PBE+D3(BJ) gives ordered InAs$_{0.75}$P$_{0.25}$ (P-43m, #215) a ΔE$_{f}$ of -0.18 eV per atom. r²SCAN+rVV10 predicts that a 2D form of BiSb$_{5}$Se$_{2}$Te$_{7}$ (Cm, #8) (1L) (remark: doubtful: it includes the strain energy of another functional's geometry) has a ΔE$_{f}$ of -0.12 eV per atom. r²SCAN+D3(BJ) predicts that Hf$_{3}$SSe$_{5}$ (R3, #146) has a ΔE$_{f}$ of -1.62 eV per atom. WC predicts that KF (Fm-3m, #225) (remark: doubtful: it includes the strain energy of another functional's geometry) has a ΔE$_{f}$ of -2.70 eV per atom. Measurements on it find a formation enthalpy of -568.5 kJ/mol, or -2.946 eV/atom (298 K, NIST-JANAF thermochemical tables). SCAN predicts that SiSb$_{2}$O$_{7}$ (P6$_{3}$/m, #176) (remark: doubtful: it includes the strain energy of another functional's geometry) has a ΔE$_{f}$ of -1.67 eV per atom. LDA predicts that ZnCd3TeSe3 (R3m) has a ΔE$_{f}$ of -0.50 eV per atom. LDA predicts that SnSiO4 (I-4) has a ΔE$_{f}$ of -2.18 eV per atom. PBEsol predicts that WMoGeSi$_{3}$ (Cm, #8) has a ΔE$_{f}$ of -0.41 eV per atom.